* InMnGaF$_{6}$ (P312, no. 149), (0001) plane strained biaxially by -3%: r²SCAN+rVV10 largest on-site spin moment 4.404 μ_B, strain energy per atom 7.811 meV atom⁻¹, average in-plane stress (σ$_{xx}$ + σ$_{yy}$)/2 (tensile > 0) -2.563 GPa
* Fe$_{2}$BiSbO$_{8}$ (Immm, no. 71), uniaxial [100] strain of +1.6%: r2SCAN meta-GGA largest on-site spin moment 4.053 μ_B, strain energy per atom 2.578 meV atom⁻¹, uniaxial tensile stress (negative in compression) 4.442 GPa
* elpasolite Cs$_{2}$KCuF$_{6}$, (111) plane strained biaxially by -2.4%: PBEsol+U+SOC largest on-site spin moment 1.169 μ_B, largest absolute orbital contribution to an atom's magnetic moment 0.110 μ_B
* CrSiTe$_{3}$ (R$\bar{3}$, no. 148): rVV10 largest on-site spin moment 3.117 μ_B; vs experimental value: ordered moment 2.86 μB (layered rhombohedral, single crystal, for Cr, 2 K, dc magnetization)